Calculated properties

* monoclinic ordered NiGe0.125Si0.875 (Pm): GFN1-xTB (tight binding) (remark: doubtful: it relaxed to a cell whose proportions differ from the given one's by over 8%) volume 13.8 Å³/atom
* monoclinic SiGe2Sb4 (P21/m): r2SCAN density of states within about 0.4 eV of the Fermi level 0.343 states/eV per atom
* inverse spinel Cd2SnO4 (Imma): HSE06@PBE calculated band gap 1.63 eV
* γ-Ge3N4: revTPSS electron effective mass 0.17 m_e
* rhombohedral In2Sb2Se3Te3 (R3m): PBE+D3(BJ) density 6.455 g/cm³, mean distance to the nearest neighbour 2.889 Å, lattice constant a 4.131 Å, lattice constant c 57.07 Å, mean distance from the In site to its 6 nearest neighbours 2.864 Å
* TiSSe, two-dimensional structure, on the lattice of MoSSe: PW91 (remark: doubtful) electron affinity 5.64 eV
* cubic ScPtCdAl (F-43m): PBEsol density 9.094 g/cm³, mean distance to the nearest neighbour 2.823 Å, lattice constant a 6.520 Å, mean distance from the Pt site to its 8 nearest neighbours 2.823 Å
* wurtzite MgTe, -1.5% biaxial strain in the (0001) plane: PBE volume 33.8 Å³/atom [experiment: unstrained MgTe (P63mc): volume 32.42 Å³/atom (diffraction)]